Computed values

Task: estimate the r2SCAN meta-GGA result for Ba3Ru2O8 (C2/m) (remark: the magnetic order is undecided).
Answer: net magnetic moment 0.0 μB per atom

Task: estimate the r2SCANh result for Rb12Li5AuAl6H36 (R-3) (spin polarization neglected).
Answer: density 2.73 g/cm³

Task: estimate the r2SCAN meta-GGA result for the (100) surface of LuZnGaO4 (C2/m) (remark: on (100), with the saddle 0.14 eV below the gas).
Answer: barrier to splitting gaseous H2O in the try's functional 0.00 eV

Q: What does r2SCAN meta-GGA give for Y5CuTe4 (I4/m)?
A: The volume is 28 Å³ per atom.

Task: estimate the r2SCAN meta-GGA result for FeIr (Pm-3m).
Answer: largest atomic moment 3.35 μB, magnetisation 0.00 T, size of the spin polarisation at Fermi level 0.00 % and lead of parallel spins over the best other order -138 meV per magnetic atom

Task: estimate the r2SCAN meta-GGA result for a (001)-oriented RbLiS surface (P4/nmm).
Answer: surface energy 0.1 J/m²

Task: estimate the r2SCAN+rVV10 result for a (100)-oriented sulvanite-type copper tantalum telluride surface.
Answer: surface energy 0.6 J/m²

Task: estimate the r2SCAN meta-GGA result for Ba3TeO6 (R-3).
Answer: net magnetic moment 0.0 μB per atom

Task: estimate the r2SCAN meta-GGA result for Ca3GeSi2O9 (P-1).
Answer: electronic permittivity by r2SCAN 2.79

Q: What does r2SCAN meta-GGA give for a (0001)-oriented Zr6O2N surface (P-31m)?
A: The work function is 3.8 eV.

Q: What does r2SCAN meta-GGA give for Fe47NiGe16 (I4/mmm)?
A: The volume is 12 Å³ per atom.

Task: estimate the r2SCAN meta-GGA result for MnRuSn4 (I422).
Answer: volume 20 Å³ per atom

Q: What does HSE06 hybrid DFT give for neutral V_S in Sc2SiS (Cmcm) (S-rich conditions)?
A: The formation energy is 4.4 eV.

In experiments on SrSiO3 (C2/c), the volume is 14.87 Å³/atom (293 K, diffraction).
Task: estimate the HSE06 hybrid DFT result for α-strontium metasilicate.
Answer: volume 15 Å³ per atom

Task: estimate the r2SCANh result for Ga36SbN35 (P3m1).
Answer: computed band gap with spin-orbit coupling 1.69 eV, density 6.19 g/cm³ and energy above competing phases 81 meV/atom

Q: What does derived from a search for surface states (r2SCAN) give for cubic double perovskite lead magnesium tungstate (remark: may differ on a face or cut of like energy; the crystal distorts in a learned potential)?
A: The share of the crystal's semilocal gap that the face keeps is 100 %.

Task: estimate the r2SCAN meta-GGA result for a (20-1)-oriented Y6C2N surface (C2/m).
Answer: work function 4.1 eV

Q: What does HSE06 hybrid DFT give for KNaLaNbO5 (P4/nmm)?
A: The net magnetic moment is 0.0 μB per atom.

Q: What does r2SCAN+rVV10 give for rock-salt LaN (Fm-3m)?
A: The computed band gap is 0.1 eV.

Q: What does r2SCAN meta-GGA give for Sc4Se3S (Cmmm)?
A: The formation energy is -1.9 eV per atom.

Task: estimate the r2SCAN meta-GGA result for Hf2ZrC2 (C2/m).
Answer: net magnetic moment 0.0 μB per atom

Task: estimate the r2SCAN+rVV10 result for a (103)-oriented CuHg2BSe4 surface (I-4).
Answer: surface energy 0.5 J/m²

Task: estimate the r2SCAN meta-GGA result for a (10-10)-oriented HfRu3Ga2 surface (P-3m1).
Answer: work function 4.4 eV

Task: estimate the RPBE result for a (130)-oriented Pd3Ge2 surface (Cmcm).
Answer: adsorption energy of OH by RPBE 0.29 eV, adsorption energy of OOH by RPBE 3.65 eV and adsorption energy of OH less that of OOH by RPBE -3.356 eV

Task: estimate the r2SCAN+DMFT at 600 K with a fixed double counting result for LuFe2Si2 (I4/mmm) (double counting: fixed, kelvin: 600).
Answer: magnetic ions' share of the states at the poorer edge of the gap by DMFT, taken as 0 if there is no gap or a wide band sets it 0.00 %

Task: estimate the r2SCAN meta-GGA result for the (100) surface of Lu2MoO6 (C2/c).
Answer: surface energy 1.0 J/m²

Task: estimate the the study of a defect in DD-RSH-CAM (in r2SCAN's lattice) result for interstitial Cu in wurtzite GaN (P63mc).
Answer: defect's deepest level by DD-RSH-CAM, from the nearer band edge 0.71 eV

Task: estimate the HSE06 hybrid DFT result for La3Ga5O12 (Ia-3d).
Answer: volume 13 Å³ per atom

Q: What does DD-RSH-CAM give for wollastonite (CaSiO3) (P-1)?
A: The computed band gap is 9.1 eV.

Q: What does r2SCAN meta-GGA give for Pt5Cd (P4/mmm) (remark: the magnetic order is undecided)?
A: The largest atomic moment is 0.47 μB, the magnetisation is 0.00 T, the size of the spin polarisation at Fermi level is 0.00 % and the lead of parallel spins over the best other order is -0.6 meV per magnetic atom.

Q: What does r2SCAN+rVV10 give for BaAl2Se4 (Cccm)?
A: The volume is 29 Å³ per atom.

Task: estimate the an optimally tuned hybrid (PBE-based, with a spin-orbit correction) result for InSbSe (Pbam).
Answer: computed excess of the least direct gap over the band gap, by the optimally tuned hybrid 0.00 eV